## CsRbGeF6 [F-43m]
DFT-HSE06 results
calculated E_gap: 8.59 eV

## FrYS2 [R-3m]
r²SCAN+rVV10 results
calculated E_gap: 2.44 eV

## LiCaN [F-43m]
r²SCANh results
calculated E_gap: 3.41 eV

## Sr2FeVO6 [Fm-3m]
DFT-r2SCAN results
calculated E_gap: 1.21 eV

## LiTiRhSn [F-43m]
DFT-HSE06 results
calculated E_gap: 1.62 eV

## PtAuZn2 [I4/mmm]
DFT-PBE results
calculated E_gap: 0.00 eV

## Ag2CoF5 [C2/c]
DFT-r2SCAN results
calculated E_gap: 0.54 eV

## Zn2GaCr3O8 [R-3m]
DFT-r2SCAN results
calculated E_gap: 2.76 eV

## YPO4 [P6422]
DFT-HSE06 results
calculated E_gap: 7.26 eV
lab value: YPO4 (I41/amd): optical gap = 8.55 eV (powder, 7 K, exciton peak in VUV luminescence excitation spectrum)

## Cs2OsF6 (cesium hexafluoroosmate(IV)) [P-3m1]
DFT-r2SCAN results
calculated E_gap: 0.76 eV

## Ti2NbGa [F-43m]
DFT-PBE results
calculated E_gap: 0.00 eV

## TlTaO3 [Fd-3m]
DFT-HSE06 results
calculated E_gap: 1.02 eV

## Lu2Hf4O11 [Cm]
DFT-HSE06 results
calculated E_gap: 6.02 eV

## NaScF4 [I41/a]
DFT-HSE06 results
calculated E_gap: 8.67 eV

## AlP (aluminium phosphide) [Cmc21]
HSEsol results
calculated E_gap: 2.50 eV
lab value: AlP (F-43m): band gap = 2.5 eV (4 K, excitonic edge of the indirect gap)

## NbO2I [Pnma]
DFT-HSE06 results
calculated E_gap: 1.93 eV

## Ca(H2PO4)2·H2O [P-1]
r²SCAN+rVV10 results
calculated E_gap: 6.20 eV

## Cu2Be3S4 [P-4m2]
DFT-HSE06 results
calculated E_gap: 3.07 eV

## ordered Rb0.75Li0.25BeAs [Cm]
DFT-HSE06 results
calculated E_gap: 2.29 eV

## RbAuS [Cmcm]
DFT-HSE06 results
calculated E_gap: 2.88 eV

## Ca2Ni3Al [R-3m]
DFT-r2SCAN results
calculated E_gap: 0.00 eV

## La2NiMnO6 (lanthanum nickel manganite) [P21/c]
DFT-HSE06 results
calculated E_gap: 2.92 eV
lab value: optical gap = 1.42 eV (assuming direct allowed transitions, at an unstated temperature, from a Tauc plot of absorption, on a polycrystal)

## La2MgAl3 [R-3m]
DFT-r2SCAN results
calculated E_gap: 0.00 eV

## TiFe2BeP [P4/nmm]
r²SCAN+rVV10 results
calculated E_gap: 0.00 eV

## MgIrO3 [R-3]
DFT-HSE06 results
calculated E_gap: 0.75 eV

## LiLuO2 [I41/amd]
PBE0 results
calculated E_gap: 6.48 eV

## Cs2CaF4 [I4/mmm]
DD-r²SCANH with spin-orbit coupling results
calculated E_gap: 11.26 eV

## CuCo2InTe4 [I-42m]
DFT-r2SCAN results
calculated E_gap: 0.90 eV

## Rb2K2OF2 [Cmmm]
DFT-HSE06 results
calculated E_gap: 2.16 eV

## TmBS3 [P63/m]
DFT-HSE06 results
remark: 4f levels left out
calculated E_gap: 2.97 eV

## Rb2AgFeCl6 [C2/m]
r²SCAN+rVV10 results
calculated E_gap: 0.61 eV

## BPS3 [P212121], start: r²SCAN
GW (G0W0@r²SCAN) results
calculated E_gap: 4.03 eV